Simulation summary

formula	space group	system	functional	remark	volume [Å³/atom]	experiment
Ge15 Si1	P3m1, #156	(0001) biaxial strain, ε = +2%	PBEsol	-	23	-
Fe2 Ir3 Ni2 Pd1	Pmm2, #25	-	PET-OMat-S (machine-learned potential)	not the ground state	13	-
SnCdO2	P4mm	-	vdW-DF-C09	-	16	-
Ge1 Ni3 Pd1 Si3	Pm, #6	(100) biaxial strain, ε = +2%	PET-OMAD-S (machine-learned potential)	-	13	-
C7 Ge5	P3m1, #156	-	GFN1-xTB (tight binding)	-	12	-
B2 TiRu	Pm-3m, #221	P = 5 GPa	r2SCAN	-	14	TiRu (Pm-3m) at ambient pressure: volume 14.42 Å³/atom (diffraction)
Bi5 Pb1	P-62m, #189	-	MACE-MPA-0 (machine-learned potential)	-	32	-
Fe1 Ni1 Pt2	P4/mmm, #123	-	r2SCAN	-	14	-
ZrCo3P2	P6/mmm	-	PBE	-	12	-
Sn4ZnTe5	I4/mmm	-	BLYP	-	34	-
Mo1 O6 W1	Cmm2, #35	-	PBEsol	-	14	-
β-AgI	-	-	MACE-MPA-0+D3(BJ) (machine-learned potential)	-	34	volume 34.03 Å³/atom (diffraction)
hexagonal CdS	-	-	PBE	-	26	volume 25.12 Å³/atom (diffraction)
C1 N1 Nb1 Zr1	R3m, #160	(0001) biaxial strain, ε = +2%	PBE	-	12	-
Cr1 Fe2 O6 Rb5	I-42d, #122	-	PBE+U	-	21	-
Mg3 O4 Zn1	P4/mmm, #123	-	MACE-MPA-0+D3(BJ) (machine-learned potential)	-	10	-
Cd2 Pb1 S2 Se1	P3m1, #156	-	MACE-MPA-0 (machine-learned potential)	-	30	-
Ge1 O4 Si1	Cmmm, #65	uniaxial strain ε = +1% along [100]	PBEsol	-	9	-
zinc-blende MgSe	F-43m, #216	-	MACE-MPA-0+D3(BJ) (machine-learned potential)	-	26	-
PdCo3Ge2Si2	Pm	-	PBEsol	-	13	-
Al1 Li1 Nb1 P3	Ama2, #40	-	PBEsol	-	19	-
Al2 In3 P5	I-4m2, #119	-	PET-OMat-S (machine-learned potential)	-	24	-
B1 In1 Sb2	P-4m2, #115	-	PBEsol	-	25	-
Ge3 Ir1 Pd3 Pt2	Pm, #6	(010) biaxial strain, ε = +1.5%	PET-OMat-S (machine-learned potential)	-	16	-
Ba2 O6 Pb1 Sn1	Fm-3m, #225	(110) biaxial strain, ε = -1.6%	PBEsol	-	15	-
Ge1 Si1 Sn2	Pmm2, #25	-	SCAN	-	28	-
Ga1 N3 P2	Cmcm, #63	-	r2SCAN+rVV10	-	11	-
Al3 As1 N1 P1	P3m1, #156	uniaxial strain ε = -2.4% along [0001]	PET-OMat-S+D3(BJ) (machine-learned potential)	-	17	-
Co5 Mo2 Ni1 Ti2	P4/mmm, #123	-	PBE	-	13	-
In1 Li2 Pb1	Fm-3m, #225	(001) biaxial strain, ε = +2%	PBEsol	-	20	-
Sc3BN4	R-3m	-	PBEsol	-	10	-
Ge3 Ni1 Pt1	P3m1, #156	-	PBEsol	-	16	-